DFT results

## SrP2O6 (space group P-31m)
r2SCAN+D4 results
remark: without LO-TO splitting
highest zone-center phonon frequency: 921 cm⁻¹

## chalcopyrite CdGeAs2 (space group I-42d), +1.5% uniaxial strain along [110]
DFT-r2SCAN results
remark: without LO-TO splitting
highest zone-center phonon frequency: 261 cm⁻¹
experiment: unstrained CdGeAs2 (I-42d): highest zone-centre phonon 273.7 cm⁻¹ (room-temperature micro-Raman)

## rubidium calcium cadmium arsenide (Rb<sub>2</sub>CaCdAs<sub>2</sub>) (space group P-4m2, no. 115)
PET-MAD-S 1.6 (machine-learned potential) results
remark: without LO-TO splitting
highest zone-center phonon frequency: 229 cm⁻¹

## NbIr<sub>3</sub> intermetallic (space group Pm-3m, no. 221), (001)-plane biaxial strain: +2.25%
DFT-r2SCAN results
remark: without LO-TO splitting
highest zone-center phonon frequency: 163 cm⁻¹